Computed values

| Compound | Space group | System | Theory | Remark | Result | expt. |
|---|---|---|---|---|---|---|
| ordered In0.5Ga0.25Al0.25Sb | Pm | - | DFT (PBE) | - | average volume per atom 33.0 Å³/atom | - |
| Sc5Sn3 | P6_3/mcm | - | PET-OMat-S (machine-learned potential) | - | average volume per atom 23.6 Å³/atom | volume = 22.85 Å³/atom (diffraction) |
| ordered Sn0.25Si0.75 | R3m | - | SevenNet-0 (machine-learned potential) | without LO-TO splitting | maximum zone-center phonon frequency (no LO-TO splitting) 398 1/cm | - |
| MgO | Fm-3m | +3% biaxial strain in the (001) plane | r2SCAN meta-GGA | - | m_h* (harmonic average over directions) 0.873 m0; strain energy 15.94 meV/atom; average in-plane stress (σ_xx + σ_yy)/2 (tensile > 0) 8.881 GPa | - |
| BiFeLa2O6 | R-3 | - | revPBE | not the ground state | maximum spin magnetic moment on a single atom 3.942 μB | - |
| CuNi | Amm2 | - | DFT (PBEsol) | doubtful | density of states N(E) averaged over approximately E_F ± 0.4 eV 0.938 states/eV per atom | - |
| BiSbSe3 | - | ultrathin sheet, uniaxial ε = -1% along the shortest lattice translation | DFT (PBEsol) | - | strain energy 0.659 meV/atom; σ_2D (uniaxial, tensile positive) -0.664 N/m | - |
| MoS6TaW | - | ultrathin sheet, both in-plane lattice constants changed by -1.2% | r2SCAN meta-GGA | - | mean NN distance 2.406 Å; distance between the outermost atomic planes 3.135 Å; smallest first-neighbour distance of tantalum 2.430 Å; maximum distance from Ta to its first-shell neighbors 2.467 Å | - |